DFT results

compound & space group & system & experiment & method & remark & isotropic aggregate VP [km s⁻¹] & transverse elastic wave velocity in the polycrystal [km s⁻¹] & Debye temperature (elastic) [K] \\
\hline
rock-salt SnSb & Fm-3m & - & SnSb (rhombohedral, incommensurately modulated superlattice, R-3m): Debye temperature = 208 K (calorimetric, specific heat) & PET-MAD-S 1.6 (machine-learned potential) & - & 3.807 & 2.168 & 234.3 \\
Pb2ZrTiO6 & Fm-3m & - & - & PBE & doubtful: the cell is unstable against strain in DFT & 5.128 & 2.060 & 291.6 \\
zinc-blende titanium(IV) carbide & - & - & TiC (Fm-3m): longitudinal speed of sound = 10.09 km/s (ceramic, 96% dense, pulse-echo ultrasonic), transverse speed of sound = 6.1 km/s (ceramic, 96% dense, pulse-echo ultrasonic), Debye temperature = 923 K & PET-OMat-S (machine-learned potential) & - & 7.778 & 3.674 & 519.8 \\
SnSiO4 & F-43m & - & - & MACE-MPA-0+D3(BJ) (machine-learned potential) & - & 7.284 & 3.105 & 368.6 \\
Cs2TlGaF6 & Fm-3m & - & - & PET-OMAD-S (machine-learned potential) & - & 3.302 & 1.647 & 206.2 \\
SnSi5Ge6 & C2 & - & - & GFN1-xTB (tight binding) & - & 5.527 & 2.983 & 344.9 \\
CsHgF3 & Pm-3m & on the lattice of CsPbF3 & - & PET-MAD-S 1.6 (machine-learned potential) & - & 2.608 & 1.493 & 174.8 \\
Mn4N & Pm-3m & - & - & SevenNet-l3i5 (machine-learned potential) & - & 6.297 & 3.441 & 521.9 \\